How well do first-principles methods describe NaMoTl2F6 (Fm-3m)?

Lattice constant a: calculated: r2SCAN 8.601 Å; PBEsol 8.584 Å; HSE06 8.711 Å | experiment: 8.649 Å (diffraction); 8.65 Å (elpasolite, powder diffraction)
Volume: calculated: r²SCANh 15.87 Å³/atom; r²SCAN+U 15.99 Å³/atom; r2SCAN 15.91 Å³/atom; r²SCAN+rVV10 15.53 Å³/atom; SevenNet-0 (machine-learned potential) 17.28 Å³/atom; PBEsol 15.77 Å³/atom; HISS 16.3 Å³/atom; PET-OMat-S (machine-learned potential) 17.11 Å³/atom; HSE06 16.53 Å³/atom; MS1 16.34 Å³/atom; PBE 16.92 Å³/atom; MACE-MPA-0 (machine-learned potential) 17.62 Å³/atom | experiment: 16.17 Å³/atom (diffraction)
Density: calculated: r²SCAN+U 6.67 g/cm³; r²SCANh 6.71 g/cm³; HSE06 6.447 g/cm³; r2SCAN 6.7 g/cm³; PBE 6.3 g/cm³ | experiment: 6.45 g/cm³ (elpasolite, powder)